Computed values

Crystal; Symmetry; Theory; Bulk modulus [GPa]; measured
rhombohedral Dy4Hg; R-3m; r²SCAN; 41; -
quadruple perovskite CeCu3Mn4O12; -; r²SCAN; 217; -
Sr3Ga2; C2/m; r²SCAN+rVV10; 24; -
monoclinic In31MoTe16Se32; Cm; r²SCAN+rVV10; 18; -
monoclinic SrTiGeO5; P21/c; r²SCAN+rVV10; 120; -
Rh3Te8; R-3; r²SCAN+rVV10; 72; -
orthorhombic Ca2Ga3; Cmcm; r²SCAN; 45; -
CaGeO3 perovskite; Pnma; r²SCAN; 199; bulk modulus = 194.6 GPa (ultrasonic interferometry with synchrotron X-rays)
tetragonal Sc2MoO6; P42/mnm; r²SCAN+rVV10; 201; -
Ca7AgPt24O48; Cmmm; r²SCAN; 209; -
Fe3Al3Sn2; P-1; r²SCAN; 94; -
orthorhombic HoCuS2; Pnma; r²SCAN; 81; -